- MgAl2O4 spinel (Fd-3m), (110) biaxial strain, ε = -0.5%: GGA-PBEsol volume per atom 9.4 Å³/atom [lab value: unstrained MgAl2O4 (Fd-3m): volume = 9.87 Å³/atom (diffraction)]
- CdMnSe2 (Cm), -1.6% biaxial strain in the (001) plane: r²SCAN longest Mn–neighbour distance in the first coordination sphere 2.550 Å, relative change in the (001) interplanar spacing 1.564 %
- trigonal ordered Sn0.375Si0.625C (P3m1): HSE calculated electronic band gap 0.00 eV
- orthorhombic C2N2Te (Cmce): MACE-MPA-0+D3(BJ) (machine-learned potential) (remark: doubtful: it relaxed to a cell whose proportions differ from the given one's by over 8%) volume per atom 24.6 Å³/atom
- triclinic W2MoSe3STe2 (P1), P1-ordered, unlike-pair fraction 38%: PET-OMat-S+D3(BJ) (machine-learned potential) total energy with respect to the Cm configuration with 42% unlike-atom pairs -3.105 meV atom⁻¹
- tetragonal Fe2PtPdNi2 (P4/mmm): HSE (remark: doubtful: it relaxed to a cell whose proportions differ from the given one's by over 8%) calculated electronic band gap 0.00 eV
- tetragonal IrPtCuAl6 (P4mm): DFT-LDA calculated electronic band gap 0.00 eV
- tetragonal RbLiHgSe2 (I-4m2): r²SCAN wavenumber of the lowest-lying optical phonon at the Brillouin zone centre (negative if imaginary) 47.32 cm⁻¹
- cubic Cs2NaSmCl6 (Fm-3m), at p = 2 GPa: GGA-PBEsol unit-cell edge length a 10.47 Å, mass per unit volume 3.777 g/cc, mean NN distance 2.830 Å, minimum distance from Cl to its nearest neighbors 2.611 Å, longest Cl–neighbour distance in the first coordination sphere 2.622 Å, volume change -7.638 % [lab value: Cs2NaSmCl6 (Fm-3m) at ambient pressure: a = 10.834 Å (X-ray powder diffraction)]
- tetragonal ordered Sn0.75Ge0.25Te0.125Se0.875 (I4/mmm): r²SCAN ΔH_f -0.30 eV atom⁻¹
- Hf2Nb2B3 (C2/m), +2% biaxial strain in the (001) plane: r²SCAN unit-cell edge length a 11.14 Å, b 3.466 Å, c 5.589 Å, mass per unit volume 9.047 g/cc, mean NN distance 2.290 Å, minimum distance from B to its nearest neighbors 2.251 Å
- La2Mg5Si3 (P4mm): r²SCAN reflectivity R(λ = 589 nm) 51.40 %, n at 589 nm 3.432, extinction coefficient at 589 nm 2.933, n at 193 nm 0.819, extinction coefficient at 193 nm 2.088